Calculated properties

Compound	Symmetry	Case	Functional	Remark	Result	experimental value
Al2AsN	F-43m	-	PBE	doubtful: it includes the strain energy of another functional's geometry	formation enthalpy -0.49 eV/atom	-
ordered Ga0.75Al0.25As	P3m1, #156	+1.5% [0001] uniaxial strain, lateral dimensions fixed	GFN1-xTB (tight binding)	-	lowest Γ-point phonon frequency excluding acoustic modes (imaginary reported as negative) 39.71 cm-1	-
ordered Sc0.5Ga0.5BN2	Amm2, #38	[010] axis strained uniaxially by -0.5%	AM05	-	volume 8.9 Å³ per atom	-
SiSn	Fm-3m	-	LDA (VWN)	-	D(E) averaged from about 0.2 eV below to about 0.2 eV above EF 0.532 states/eV per atom; average band velocity magnitude at EF 12.81 10⁵ m/s	-
ordered In0.5Al0.5As0.5P0.5	R3m, #160	-	PBEsol	-	harmonic average of the effective mass of holes over crystal directions 0.155 m_e	-
GaTaCGe	P3m1, #156	-	PBEsol	-	D(E) averaged from about 0.2 eV below to about 0.2 eV above EF 0.417 states/eV per atom	-
rock salt AgBr	Fm-3m, #225	-	GFN1-xTB (tight binding)	-	electron band mass 0.60 m_e	electron mass 0.29 m_e (polaron)
Ge2SSe	-	sheet, +4% biaxial strain in its plane	SevenNet-l3i5 (machine-learned potential)	-	E_strain 14.10 meV per atom; mean normal membrane stress (tension positive) 1.238 N/m	-
rock salt HfN	Fm-3m, #225	biaxially strained by -1% in the (001) plane	PBEsol	without LO-TO splitting	highest optical phonon frequency at Γ 541 cm-1	-
MgZn5S6	Cm	-	PBE	-	calculated energy band gap 2.20 eV	-
ScRe6Ge6	P6/mmm	-	LDA	-	formation enthalpy 0.13 eV/atom	-
HgIn2Te4	Fmm2, #42	-	PBEsol	-	volume 34.2 Å³ per atom	HgIn2Te4 (I-4): volume 33.81 Å³/atom (diffraction)
CdHgSSe	P3m1	-	PW91	-	volume 28.8 Å³ per atom	-
InWAs3	R-3c, #167	-	PET-MAD-S 1.6 (machine-learned potential)	-	c11 186.9 GPa; c12 143.7 GPa; c13 70.56 GPa; c33 109.9 GPa; c44 -6.87 GPa	-
Mg3GeO4	Cm	at 6 GPa	rev-vdW-DF2	-	a-axis lattice constant 4.221 Å; length of lattice vector b 4.170 Å; c 9.502 Å; density 4.234 g/cm³; ⟨dNN⟩ 2.001 Å; minimum first-shell coordination distance d_min of Mg 1.961 Å	-
cubic ZrO2	-	-	PBE0@PBE	-	calculated direct band gap 6.344 eV	ZrO2 (monoclinic, P21/c): smallest direct gap 5.3 eV (electron energy loss spectroscopy)